At the PET-OMat-S (machine-learned potential) level, NiLaON (space group Pmmm, no. 47) shows a maximum phonon frequency at Γ (simulation cell) of 583.1 cm⁻¹. At the OFR2 level, LuZr3N4 (space group Pm-3m) shows a density of states N(E) averaged over approximately EF ± 0.2 eV of 0.278 states/eV per atom. At the PET-OMAD-S (machine-learned potential) level, Y2Ir2In (space group Immm) (-3% biaxial strain in the (100) plane) shows a lowest ω_opt(Γ) (< 0 if imaginary) of 83.81 cm⁻¹. At the r²SCAN level, cotunnite-type strontium hydride (space group Pnma, no. 62) shows an average volume per atom of 14.9 Å³/atom. Experimentally, it has a volume of 14.93 Å³/atom (293 K, diffraction). At the r²SCAN level, WCs3O3F3 (space group R3, no. 146) shows a static dielectric constant κ of 8.4. At the optB86b-vdW level, GaV2C (space group P6_3/mmc, no. 194) ((0001) plane strained biaxially by +3%, remaining dimensions unchanged) shows a calculated bandgap of 0.00 eV. According to HSE, InB3P2As2 (space group P3m1) has a calculated bandgap of 0.00 eV. According to DFT-LDA, Zn2NiHf (space group F-43m, no. 216) (keeping the HfPdZn2 lattice) has a net spin moment of 0.00 μB/atom. At the HSE level, Ti2Ir (space group I4/mmm) (remark: without LO-TO splitting) shows a highest phonon wavenumber at q = 0 (without LO–TO splitting) of 387 cm⁻¹. According to GGA-PBEsol, Mg4PdGa (space group I422) (remark: without LO-TO splitting) has a highest phonon wavenumber at q = 0 (without LO–TO splitting) of 265 cm⁻¹. At the r²SCAN level, CaAgGeSi2 (space group I4mm) shows a crystal density of 4.694 g/cc, an average nearest-neighbor distance ⟨dNN⟩ of 2.687 Å, a cell length a of 4.358 Å, a lattice parameter c of 10.31 Å and an average distance from the Ag site to its 5 nearest neighbors of 2.534 Å. According to AM05+SOC, Fr2ZnH4 (space group I4/mmm) has a calculated smallest valence-to-conduction band gap at the same k-point of 1.346 eV. According to r²SCAN, AlSc2Y2N5 (space group R3m, no. 160) has a lowest ω_opt(Γ) (< 0 if imaginary) of 103.3 cm⁻¹. According to PBEsol+DMFT, TiTa3C2 (space group P3m1) (remark: doubtful: differences from other cells or methods may come from unequal k-meshes, smearings or other settings) has a maximum PM-phase persistent d-shell moment of 0.108 Bohr magnetons, a largest unscreened (instantaneous) d-shell local moment of 1.539 Bohr magnetons and a QP mass enhancement of 1.045. According to rSCAN, Sr3CaS4 (space group P4/mmm, no. 123) has a direction-averaged hole mass mh (harmonic mean) of 0.552 m_0. At the DD-RSH-CAM level, Mg2CaP2O8 (space group P-3, no. 147) shows a calculated smallest valence-to-conduction band gap at the same k-point of 9.811 eV. According to r²SCAN, PdRb2Cl3Br (space group Amm2, no. 38) has a ΔEf of -1.59 eV/atom. At the GGA-PBEsol level, RbCuC2 (space group P4/mmm) (remark: without LO-TO splitting) shows a highest phonon wavenumber at q = 0 (without LO–TO splitting) of 1957 cm⁻¹. Measurements on RbCuC2 (P42/mmc) find a highest zone-centre phonon of 1949 cm⁻¹ (powder, FT-Raman). According to MACE-MPA-0+D3(BJ) (machine-learned potential), Te2P2Se (space group R-3m) has a ΔEf of 0.11 eV/atom. At the HISS+SOC level, Zn2AcPAsN3 (space group Cm, no. 8) shows a calculated bandgap of 2.28 eV. At the HSE level, BeCN2 (space group I-4m2, no. 119) shows a calculated bandgap of 5.00 eV. According to vdW-DF-C09, ZnAgNiY (space group R3m, no. 160) has an average volume per atom of 17.7 Å³/atom. At the LDA+SOC level, Ga2Mo2C (space group P6_3/mmc, no. 194) shows a density of states N(E) averaged over approximately EF ± 0.2 eV of 0.423 states/eV per atom. According to HSE06+D3(BJ), Al2S3 (aluminium sulphide) (space group C2/m, no. 12) ((001)-plane biaxial strain: -2%) (remark: without LO-TO splitting) has a highest phonon wavenumber at q = 0 (without LO–TO splitting) of 579 cm⁻¹.